At the PET-MAD-S 1.6 (machine-learned potential) level, ordered Ba0.5Sr0.5PbTe2 (P2/m) shows a cell volume per atom of 38 Å³/atom.

At the r²SCAN level, Ta5C3P2 (R-3m) (-1.5% uniaxial strain along [0001]) shows a lattice parameter a of 3.250 Å, a cell parameter along the c axis of 42.11 Å, a density of 12.97 g/cc, a mean nearest-neighbour distance of 2.285 Å, a smallest first-neighbour distance of phosphorus of 2.527 Å and a maximum first-shell bond length around phosphorus of 2.542 Å.

According to DFT-LDA, ordered Mg0.5Hg0.25Zn0.25S (R3m) (10% unlike-species pairs, R3m ordering) (remark: doubtful: it includes the strain energy of another functional's geometry) has a total energy with respect to the R3m configuration with 20% unlike-atom pairs of 2.034 meV/atom.

According to MVS, Li3Mg (Pm-3m) (at the lattice parameters of MgGa3) (remark: doubtful) has an avg. Fermi velocity vF of 8.587 10⁵ m/s.

At the HSE level, CaInZnSi2 (I-4m2) shows a bulk modulus of 62 GPa.

Experimentally, GeO2 (rutile, P42/mnm) has a band gap of 4.68 eV (10 K, optical absorption). According to r2SCAN-L, cristobalite-type GeO2 (P4_12_12) has a calculated minimum direct band gap of 3.556 eV.

At the PET-OMat-S (machine-learned potential) level, Pd4FeMn3 (P2/m) (+1% isotropic strain within the (001) plane) shows an E_strain of 2.130 meV/atom and a mean in-plane stress (negative in compression) of 2.257 GPa.

At the PET-OMAD-S (machine-learned potential) level, Ca8Co (Fm-3m) (-1.5% uniaxial strain along [110]) shows an E_strain of 0.786 meV/atom and a tension-positive uniaxial stress of -0.457 GPa.

According to DFT-LDA, cubic VBaO3 (ε_[111] = -3%, uniaxial) has an average DOS within approximately ±0.2 eV of the Fermi level of 0.324 states/eV per atom.

At the SG4 level, YBO2Se (Cmc21) (+2.4% uniaxial strain along [010], other dimensions held) shows an E_strain of 2.077 meV/atom and a tension-positive uniaxial stress of 1.634 GPa.

At the HSE level, ordered Mg0.25Hg0.5Zn0.25Te (R3m) (20% unlike-species pairs, R3m ordering) shows a calculated band-gap energy of 0.8 eV.

At the HSE level, CrNa2O4 (R-3) (+1% isotropic strain within the (0001) plane) shows a calculated minimum direct band gap of 4.419 eV.

According to MACE-MPA-0 (machine-learned potential), Al7Cu6Pt (P2/m) (remark: doubtful: it relaxed to a cell whose proportions differ from the given one's by over 8%) has a softest optical mode frequency at q = 0 (negative if unstable) of 73.09 cm⁻¹.

According to r²SCAN, MgCdZn4Se6 (P3m1) (-1.5% uniaxial strain along [1-100]) has a cell volume per atom of 24 Å³/atom.

At the PBEsol+SOC level, Cu3MoTi4 (P4/mmm) shows a calculated band-gap energy of 0.0 eV.

According to HSE06+D3(BJ), C10H4F3NO2S (P2_1/c) (at 8 gigapascals) has a calculated minimum direct band gap of 3.638 eV.